Computed values

Within LDA, Fe₂PCl (P4mm) (uniaxially strained by +2% along [110], zero transverse strain) is found to have a net spin moment of 1.1 μB/atom.

LaYV₂O₆ (P4/mmm) was studied in GGA-PBEsol, where its net spin moment equals 0.2 μB/atom.

CuInSn₂O₆ (Pmm2) was studied in GGA-PBEsol, where its net spin moment equals 0.0 μB/atom.

Within GGA-PBE, CaNi4C (P6/mmm) is found to have a net spin moment of 0.0 μB/atom.

Within GGA-PBEsol, CoRh₃ (Cmmm) is found to have a net spin moment of 0.6 μB/atom.

Within PBE+U, Li₂Ba₃V₄O₁₃ (I4/mmm) is found to have a net spin moment of 0.1 μB/atom.

Within HSE06, CsCrS2 (R-3m) is found to have a net spin moment of 0.8 μB/atom.

Within optB88-vdW, Fe₄CoPt₂Ni (Cm) (biaxially strained by -2.25% in the (001) plane, cell otherwise fixed) is found to have a net spin moment of 1.6 μB/atom.

Within GGA-PBEsol, KCu3VS4 (P-43m) is found to have a net spin moment of 0.1 μB/atom.

Within GGA-PBE, Cu₂HfVO₄ (P4/mmm) is found to have a net spin moment of 0.3 μB/atom.

Within LDA (VWN), Heusler Co2MnSb (Fm-3m) is found to have a net spin moment of 1.5 μB/atom.

Within LDA, K₆IrCrF₁₂ (R3̄m) (pressurized to 4 GPa) is found to have a net spin moment of 0.1 μB/atom.

D03 Mn₃Ga (uniaxially strained by +4.5% along [110], zero transverse strain) was studied in GGA-PBEsol, where its net spin moment equals 0.0 μB/atom. Measurements on Mn3Ga (cubic D0_3, Fm-3m) find a saturation moment per atom of 0.133 μB (film, 300 K, on V-buffered MgO, possible atomic disorder).

Within GGA-PBEsol, TiWCN (P3m1) (-3% uniaxial deformation along [0001]) is found to have a net spin moment of 0.0 μB/atom.

Within GGA-PBE, Mg₄VN₄ (P4̄3m) (biaxially strained by +2.4% in the (001) plane, cell otherwise fixed) is found to have a net spin moment of 0.1 μB/atom.

Ba₂CrAsO₆ (Fm3̄m) was studied in PBE+U, where its net spin moment equals 0.0 μB/atom.

Cu₅FeO₄ (Aea2) was studied in r²SCAN, where its net spin moment equals 0.0 μB/atom.

Within HSE03, TiHf₂NbO₈ (C2/m) is found to have a net spin moment of 0.1 μB/atom.

Within WC, kagome LuMn6Sn6 (P6/mmm) (+2% biaxial strain in the (0001) plane, other dimensions held) is found to have a net spin moment of 1.1 μB/atom.

CaNi₂F₈ (I422) was studied in r²SCAN, where its net spin moment equals 0.2 μB/atom.

VZr (Pm3̄m) (uniaxially strained by +2.4% along [001], zero transverse strain) was studied in GGA-PBE, where its net spin moment equals 0.0 μB/atom.

Within revTPSS, TiCo (Pm-3m) (remark: doubtful) is found to have a net spin moment of 0.4 μB/atom.

Heusler Co₂FeGe was studied in LDA, where its net spin moment equals 1.3 μB/atom. In the lab, Co2FeGe (Fm-3m) shows a saturation moment per atom of 1.498 μB (polycrystal, saturation magnetization).

Within LDA, TaNbMo₃Mn (R3m) is found to have a net spin moment of 0.2 μB/atom.